DFT results

We ran DFT (PBEsol) on ordered Ta₀.₅Nb₀.₅MoAl₆ in Pmmm, #47 ((001) biaxial strain, ε = +3%) and found that its density of states within about 0.4 eV of the Fermi level is 0.415 states/eV per atom, its energy relative to the unstrained cell is 24.92 meV/atom and its mean in-plane stress, positive in tension is 8.359 GPa.
We ran HSE06@PBE on CdZn₂O₃ in Cm, #8 ([010] axis strained by +2%, remaining dimensions unchanged) and found that its calculated smallest direct gap is 1.736 eV.
We ran SevenNet-0 (machine-learned potential) on NbW₂Mo in P2/m, #10 and found that its bulk modulus is 262 GPa.
We ran rev-vdW-DF2 on ordered Sc₂Se₀.₅Te₂.₅ in Cm, #8 and found that its mean distance from the Sc site to its 5 nearest neighbours is 2.882 Å.
When TiTaRu₂ in P4/mmm, #123 is calculated with PET-MAD-S 1.6 (machine-learned potential) (remark: without LO-TO splitting), the top optical phonon is 238 cm⁻¹.
We ran PBEsol+SOC on a 2D sheet of TaS₂ (in-plane εxx = εyy = +3%) and found that its calculated band gap is 0.00 eV.
When PtPd₂NiSi₄ in Pm, #6 is calculated with DFT (PBEsol), the shortest distance from Pd to its first shell of neighbours is 2.404 Å and the longest distance from Pd to its first shell of neighbours is 2.845 Å.
When TaW₂N₃ in R32, #155 ((0001) biaxial strain, ε = +2%) is calculated with DFT (PBE), the volume is 10.9 Å³ per atom.
We ran DFT (PBE) on ordered GeS₀.₅Se₁.₅ in C2, #5 and found that its bulk modulus is 16 GPa.
We ran DFT-LDA on HfGeO₄ in Cmmm, #65 ((001) biaxial strain, ε = -1%) and found that its lattice constant a is 6.390 Å, its lattice constant b is 6.510 Å, its lattice constant c is 3.043 Å, its density is 8.267 g/cm³, its mean distance to the nearest neighbour is 1.912 Å and its shortest distance from O to its first shell of neighbours is 1.855 Å.
When LaAgTa₂O₇ in I4̄m2, #119 (uniaxial [110] strain of -3%) is calculated with r2SCAN+D3(BJ) (remark: doubtful), the hole mass (harmonic mean over directions) is 3.994 m_e.
We ran DFT (r2SCAN) on ordered Hf₀.₅Ti₀.₅N in C2/m, #12 (in the HfZrN₂ lattice) and found that its density of states within about 0.2 eV of the Fermi level is 0.347 states/eV per atom.
We ran MACE-MPA-0 (machine-learned potential) on PbBiInTe₄ in I4̄m2, #119 (remark: without LO-TO splitting) and found that its top optical phonon is 143 cm⁻¹.
When Bi₃Se₄ in R3̄m, #166 is calculated with PBE+D3(BJ), the volume is 28.3 Å³ per atom. In experiments on Bi3Se4 (R-3m), the volume is 29.67 Å³/atom (diffraction).
We ran DFT (PBEsol) on InAlO3 in R3m and found that its volume is 10.9 Å³ per atom.
When wurtzite GaAs in P6₃mc, #186 ((0001) biaxial strain, ε = -1.2%) is calculated with DFT (PBE), the lowest optical phonon at the zone centre (negative if imaginary) is 55.65 cm⁻¹.